Computed values

1. Hf2ZrC2 in R-3m: r2SCAN-L volume 15.2 Å³/atom
2. In5P2AsSb2 in R3m: r2SCAN+SOC volume 29.9 Å³/atom
3. Li2CdSiSe2STe in Cm, (001) in-plane biaxial strain of +0.8%: r2SCAN volume 24.6 Å³/atom
4. Nb2Cu in I4/mcm: HSE06 volume 16.0 Å³/atom
5. Sc2S in P4/nmm, (100) in-plane biaxial strain of +1.5%: PBEsol volume 20.4 Å³/atom
6. TiNi5P in P4/mmm: r2SCAN volume 11.6 Å³/atom
7. Ag3AuS2 in R-3m: r2SCAN volume 25.5 Å³/atom [expt.: Ag3AuS2 (P4132): volume = 19.13 Å³/atom (diffraction)]
8. MgCdSSe in P3m1, at 8 GPa: PET-OMat-S (machine-learned potential) volume 23.3 Å³/atom
9. HfWS2Te2 in P-6m2: LDA volume 22.0 Å³/atom
10. Na3Li3TePo2 in Imm2: optB88-vdW volume 29.7 Å³/atom
11. Y3Sc3PtSi2 in P-62m: vdW-DF3-opt2 volume 22.2 Å³/atom
12. MnNi3Ga2 in P-3m1: HSE06 (remark: doubtful) volume 12.4 Å³/atom
13. Al3N2P in P3m1: revTPSS volume 13.3 Å³/atom
14. 1T-silicon ditelluride, (0001) in-plane biaxial strain of -1.2%: LDA volume 25.4 Å³/atom
15. PbCdSn2Se4 in P2/m, +1.5% uniaxial deformation along [100]: r2SCAN volume 26.9 Å³/atom
16. Sc3CoAl3Ge2 in P-62m, +0.5% biaxial strain in the (10-10) plane: HSE06 volume 16.9 Å³/atom
17. BaAuZn3 in I4mm: HISS (remark: doubtful: it relaxed to a cell whose proportions differ from the given one's by over 8%) volume 22.9 Å³/atom
18. Pt3Sn2S2 in R-3m: HSE06 volume 20.4 Å³/atom
19. LiRuF6 in P312, (0001) in-plane biaxial strain of +1.2%: r2SCAN volume 12.0 Å³/atom
20. V2Ni in Fmmm, (010) in-plane biaxial strain of +1%: HSE06 volume 12.1 Å³/atom
21. caesium niobate (CsNbO3) in P4mm: SCAN volume 17.8 Å³/atom [expt.: CsNbO3 (P21/c): volume = 18.67 Å³/atom (diffraction)]
22. VGaF6 in R-3, (0001) in-plane biaxial strain of +2.25%: PBEsol volume 12.6 Å³/atom
23. HgGe2ZnTe4 in C2/m: PET-OMat-S (machine-learned potential) volume 27.1 Å³/atom
24. AlPN2 in P-4m2: PET-OMat-S (machine-learned potential) volume 10.9 Å³/atom